When Mg<sub>5</sub>Ni<sub>3</sub>O<sub>8</sub> (R-3m) (spins up-up-down) is calculated with B3LYP, the largest local spin magnetic moment μ<sub>spin</sub> is 1.675 μB and the energy relative to the FM-initialized state is 8.367 meV per Ni atom.

When Ag<sub>2</sub>TcF<sub>6</sub> (P-3m1) is calculated with WC, the E<sub>f</sub> is -1.5 eV per atom.

We ran GGA-PBEsol on Ru2B3 (P63/mmc) and found that its cell volume per atom is 9 Å3/atom. In the lab, it shows a volume of 9.36 Å³/atom (diffraction).

We ran GGA-PBEsol on Sc<sub>3</sub>AlO<sub>6</sub> (R3) (at 9 GPa) (remark: doubtful) and found that its conduction-band effective mass is 2.31 mₑ.